Computed values

Within r2SCAN, a neutral In vacancy (V_In) (site 8 of 8) in a sheet of In4Se3S (32-atom supercell) is found to have an out-of-plane distance between the outermost atoms of 5.726 angstrom, a mean radial displacement of the defect's first coordination shell (positive outward) of -0.432 angstrom and a max. displacement of host atoms of 1.498 angstrom.
Within r2SCAN, the (001) Hf5TaRu6 surface (Immm) (film thickness 6.8 Å) is found to have a mean nearest-neighbour (NN) spacing of 2.707 angstrom, a distance between the top and bottom atomic planes of the slab of 4.577 angstrom and a minimum distance between any two atoms of 2.625 angstrom.
Within r2SCAN, the (110) FeCoGaSi surface (F-43m) (film thickness 7.9 Å) (remark: doubtful: the cells may be in different spin or electronic states, so their differences needn't come from the stated change) is found to have a γ_surf of 1.6 J m⁻².
Within BEEF-vdW, a Si-on-Ga substitution (Si_Ga) in Mg3Ru3Ga2B (P31m) (1 out of 6) (remark: doubtful: it includes the strain energy of another functional's geometry) is found to have a substitution energy of -0.3 eV.
Within mBEEF, a neutral Hg vacancy (V_Hg) in CuHgF5 (P-1) (28-atom supercell) is found to have a computed gap between the highest occupied and lowest unoccupied levels of 0.000 eV.
the (10-10) Ag3CuIn3 surface (P6_3/mmc) (film thickness 14.4 Å) was studied in rev-vdW-DF2 (remark: doubtful: it includes the strain energy of another functional's geometry), where its γ_surf equals 0.7 J m⁻².
Within LDA, a P-on-Te substitution (P_Te) (next to 1 Cd and 3 Hg) in Cd3HgS2Te2 (R3m) (1 out of 8) (remark: doubtful: the moment doesn't fit the electron count, so bands are partly filled on this k-mesh) is found to have a net magnetic moment of the simulation cell (spin only) of 0.568 μ_B and a highest spin moment of any atom of 0.086 μ_B.
Experimentally, Ga2S3 (Cc) has a formation enthalpy of -1.07 eV/atom (298 K, thermochemical tables). hexagonal gallium(III) sulfide (P6_1) was studied in rVV10 (remark: doubtful: it includes the strain energy of another functional's geometry), where its enthalpy of formation equals -0.8 eV/atom.
Within PBEsol, Fe4Pt3Ni (P4/mmm) (remark: without LO-TO splitting) is found to have a highest Γ-point phonon frequency of 276 cm^-1.
A neutral As-on-Sb antisite (site 1 of 4) in In5GaAs2Sb4 (Pm) (24-atom cell) was studied in BEEF-vdW, where its electronic density of states near the Fermi level (within about 0.4 eV) equals 0.499 states/eV per atom.
Within EAM (force field), TiMo2 (P-3m1) is found to have a V/N of 16 Å³ per atom.
Within BLYP, the (110) MnFe2Ni3 surface (Amm2) (film thickness 6.1 Å) is found to have a magnetic moment of 1.8 Bohr magnetons per atom.
A sheet of HfTe (P4/nmm) (thickness of 2 layers) was studied in r²SCAN+D3(BJ), where its electronic density of states near the Fermi level (within about 0.2 eV) equals 0.629 states/eV per atom.
Within HSE06, the (110) LiTlSe2 surface (I-42d) (film thickness 4.2 Å) is found to have a γ_surf of 0.3 J m⁻².
the (11-20) LaCuS2 surface (P3m1) (film thickness 10.1 Å) was studied in HSE12, where its computed direct gap E_g,dir equals 3.021 eV.
Within HSE06+D3(BJ), a Bi-on-S substitution (Bi_S) (site 1 of 4) in Nb2MoVS8 (Imm2) (1 out of 16) (remark: doubtful: the cells may differ in a second way, such as a distortion that only some of them made, so their differences needn't come from the stated change) is found to have an electronic density of states near the Fermi level (within about 0.4 eV) of 0.375 states/eV per atom.
Within PET-OMat-S (machine-learned potential), a Si-on-Al substitution (Si_Al) (site 2 of 2) in In4Al2NP5 (Pm) (1 out of 4) is found to have a substitution energy of 1.2 eV.
Within r2SCAN, a Se-on-As substitution (Se_As) in MgHgSi2As4 (I-4) (1 out of 20) is found to have a substitution energy of 0.5 eV.
Ni4Zn (I4/m) was studied in MACE-MPA-0 (machine-learned potential), where its enthalpy of formation equals -0.1 eV/atom.
Within HISS+SOC, a Sn-on-Al substitution (Sn_Al) in Hf2WAl3 (R-3m) (1 out of 12) is found to have an electronic density of states near the Fermi level (within about 0.4 eV) of 0.389 states/eV per atom.
A Te-on-Se substitution (Te_Se) in palladium diselenide (P2_1/c) (doped with 6.25% tellurium) was studied in r²SCAN+rVV10, where its a equals 4.205 angstrom, its b-axis length equals 5.749 angstrom, its c lattice constant equals 5.912 angstrom, its ⟨d_NN⟩ (dopant site, 3-fold coordination) equals 2.574 angstrom and its relative change in volume per atom equals 1.603 %.
S substituting for O in Y5Ge3O (P63/mcm) (1 in 4) was studied in HSE06, where its electronic density of states near the Fermi level (within about 0.4 eV) equals 0.349 states/eV per atom.
Within r²SCAN-L, a Sb-on-Te substitution (Sb_Te) (next to 1 Nb and 2 W) in NbW2MoTe8 (Pmm2) (1 out of 16) (remark: doubtful: it includes the strain energy of another functional's geometry) is found to have a substitution energy of 1.1 eV.
the (010) Bi3AsS3 surface (P2_1/m) (film thickness 4.1 Å) was studied in HSE06, where its mean nearest-neighbour (NN) spacing equals 2.598 angstrom, its distance between the top and bottom atomic planes of the slab equals 2.360 angstrom and its minimum distance between any two atoms equals 2.533 angstrom.